Crystal, Symmetry, Method, Remark, Computed energy band gap [eV], experiment
Ca2(C2O4)Cl2·2H2O, C2/m, HSE06 hybrid DFT, -, 5.26, -
K₂TiSb₂Se₆, No. 12, HSE06 hybrid DFT, -, 0.99, -
M2-phase VO₂, -, HSE06 hybrid DFT, -, 1.87, "band gap 0.6 eV (give or take 0.1, in a phase that strain holds, at an unstated temperature, by infrared spectroscopy and ellipsometry, on a twinned crystal)"
LiSc5S8, F-43m, r2SCAN meta-GGA, -, 2.09, -
Li2TcGaH6, Cm, HSE06 hybrid DFT, -, 3.07, -
K₂Cu₂NpTe₄, No. 12, HSE06 hybrid DFT, -, 0.58, -
PmTb₄N₅, No. 87, HSE06 hybrid DFT, 4f levels left out, 0.76, -
K₃HgNi₂F₉, No. 164, HSE06 hybrid DFT, -, 4.52, -
La₂YScS₆, No. 14, HSE06 hybrid DFT, -, 3.08, -
AgSb2O6, C2/m, HSE06 hybrid DFT, -, 1.46, -
ZrTa3B4, Pmm2, r2SCAN meta-GGA, -, 0.00, -
Ag₂InS₃, No. 43, r2SCAN meta-GGA, -, 0.00, -
KRhUSe₃, No. 63, r²SCAN+rVV10, -, 0.00, -
RbTl₄Cl₅, No. 71, HSE06 hybrid DFT, -, 3.46, -
HfGe, No. 225, HSE06 hybrid DFT, -, 0.00, "HfGe (Pnma): band gap 0 eV (metallic, no gap)"
LaBi3Cr4O12, Pm, r²SCAN+U, -, 2.62, -
PuP₂IO₈, No. 12, r2SCAN meta-GGA, -, 0.35, -
Rb₃Ba₂RhO₆, No. 12, r2SCAN meta-GGA, -, 0.25, -
Ag₃ScF₇, No. 8, HSE06 hybrid DFT, -, 0.11, -
NaPuSn₂Br₈, No. 2, r²SCAN+rVV10, -, 1.04, -
YO₂, No. 2, r2SCAN meta-GGA, -, 0.92, -
LiSbAt4, C2/m, HSE06 hybrid DFT, -, 1.37, -
Sr₃GaRhO₆, No. 167, HSE06 hybrid DFT, -, 3.92, -
BaLa₄S₅, No. 12, r²SCAN+rVV10, -, 0.00, -
RbK₃Mo₂O₈, No. 164, HSE06 hybrid DFT, -, 6.02, -
TiNb₅, No. 65, r2SCAN meta-GGA, -, 0.00, -
SrCu2AlS4, I-42m, HSE06 hybrid DFT, -, 0.00, -
C₅H₅N₅O₂, No. 2, HSE06 hybrid DFT, -, 2.40, -
Y₄CuO₇, No. 12, HSE06 hybrid DFT, -, 3.63, -
RbNpV₂O₈, No. 12, HSE06 hybrid DFT, -, 2.82, -
BaVO₃(IO₃), No. 1, HSE06 hybrid DFT, -, 4.03, -
Hf₂Ti₃Bi₂, No. 12, r2SCAN meta-GGA, -, 0.00, -